DFT results

Mn-Co-Al compound Mn2CoAl (F-43m), face: (1 0 0); r2SCAN; E_surf of the energetically most favourable (100) termination 1.65 J/m²; electron work function ϕ of the (100) facet in its energetically favoured termination 3.99 eV
NbSeCl3 (P2/c); evGW0 from r²SCAN; lowest direct quasiparticle bandgap at the evGW₀ level 2.53 eV
SrMg2O3 (strontium magnesium oxide) (Immm); PBE0; cell volume per atom 12.2 Å^3/atom
Mg-Pt compound MgPt3 (Pm-3m); revTPSS; magnetic moment per atom 0.00 μB per atom
LuAP (lutetium orthoaluminate); an optimally tuned hybrid (PBE-based); tuned short-range Hartree–Fock exchange fraction 31.4 %; spread of the Wannier function used for tuning 1.06 Å²
Ca2Al3Si (calcium aluminum silicide) (P6/mmm), (10-11)-oriented surface; r2SCAN; surface energy per unit area 1.01 J/m²
LaY7V8O32 (I-4); r²SCANh; calculated band gap Eg 4.16 eV
PtTa11N12 (platinum tantalum nitride) (R32), (11-20)-oriented surface; r2SCAN; surface energy per unit area 2.23 J/m²
LaFeGe3 (lanthanum iron germanide) (I4mm); r2SCAN; density ρ 7.13 g/cm³; energy above the convex hull of competing phases 32 meV per atom; energy of cohesion 4.49 eV/atom; DOS at the Fermi level 0.32 per eV per atom
LuThRh8B8 (lutetium thorium rhodium boride) (P-4m2), (001)-oriented surface; RPBE; carbon adsorption energy calculated with the RPBE functional 2.10 eV
Mg15Hf48FeN16 (magnesium hafnium iron nitride) (Fmm2); r2SCAN; density ρ 10.85 g/cm³; energy above the convex hull of competing phases 103 meV per atom; energy of cohesion 5.90 eV/atom; DOS at the Fermi level 0.52 per eV per atom
La-Zn-Ga compound LaZn4Ga3 (P4/mmm), (102)-oriented surface; r2SCAN (remark: on (102), N next to La and Zn, H to Ga and La); final-state energy for NH3 dissociation onto adjacent sites (r2SCAN) -0.82 eV
La8Ag7CuO16 (lanthanum silver copper oxide) (P-1), (-121)-oriented surface; r2SCAN; surface energy per unit area 0.57 J/m²
X2-Lu2SiO5 (C2/c); HSE06; calculated Eg^dir 6.25 eV; calculated Eg (with SOC) 6.24 eV; vs experiment: optical gap = 6.6 eV (8 K)
NaTbO2 (I41/amd); HSE06 (remark: 4f levels left out); calculated Eg^dir 5.68 eV
H-phase Ti2CS; r²SCAN+rVV10; calculated band gap Eg 0.00 eV; vs experiment: band gap = 0 eV (MAX phase, a metal, no gap)
Cu32Hg15MnO64 (copper mercury manganese oxide) (I-4); r²SCAN+U (remark: the magnetic order is undecided); largest site-resolved magnetic moment 4.29 Bohr magnetons; μ_0M_s 0.05 T
HoGeSi (Cmcm); r2SCAN; B0 85 GPa
Lu2CdSe4 (lutetium cadmium selenide) (Fd-3m); r2SCAN; formation energy -1.72 eV/atom
Y4TeS2 (Cmcm); r2SCAN; cell volume per atom 24.7 Å^3/atom
AgIn5S8 (silver indium sulfide) (Pmma); r2SCAN; density ρ 4.82 g/cm³; energy above the convex hull of competing phases -22 meV per atom; energy of cohesion 3.47 eV/atom; vs experiment: Ag0.5In2.5S4 (alloy, spinel, Fd-3m): density = 4.92 g/cm³ (X-ray density)
ErNi4B (P6/mmm); r2SCAN; formation energy -0.50 eV/atom
Al3BC (P63/mmc); HSE06; magnetic moment per atom 0.00 μB per atom
defect chalcopyrite HgGa2S4 (I-4), start: r²SCAN; GW (G0W0 from r²SCAN); calculated band gap Eg 3.03 eV; vs experiment: band gap = 2.84 eV (single crystal, photoelectric measurements)
CeCu2Si (cerium copper silicide) (Cmcm); r2SCAN; formation energy -0.43 eV/atom
Al2CS (R-3m); the study of doping limits (r²SCAN+rVV10, against HSE06's band edges); p-type Fermi level limit above Ev 0.62 eV; n-type pinning energy below the CBM 0.26 eV; larger of the n-type and p-type doping limits 0.62 eV
Hf3Zr2N4 (C2/m), neutral N vacancy, N-rich; r2SCAN; defect formation enthalpy ΔHf 3.72 eV
Au-Sn-Bi compound Au3SnBi2 (Cmcm); HSE06 with spin-orbit coupling; HSE06 band gap reduction due to spin-orbit coupling 0.00 eV
La-Pt-Zn compound LaPt4Zn6 (P-6m2), (30-31)-oriented surface; r2SCAN; surface energy per unit area 1.23 J/m²
In2AlSb3 (indium aluminum antimonide) (I-4m2); HSE06; valence band complexity factor Nv*K* from HSE06 0.8; smallest eigenvalue of the HSE06 hole effective mass tensor 0.25 m0; largest eigenvalue of the HSE06 hole effective mass tensor 0.38 m0; minimum vertical separation between the two highest valence bands near the VBM (HSE06) 0.09 eV; assured hole Fermi surface complexity factor (HSE06) 0.8; assured hole density-of-states effective mass (HSE06) 0.24 m0
holmium orthotantalate (C2/c); r2SCAN (remark: without LO-TO splitting); top zone-centre optical mode 818 cm⁻¹
MgAl2SiN4 (I-42m); r2SCAN; cell volume per atom 10.5 Å^3/atom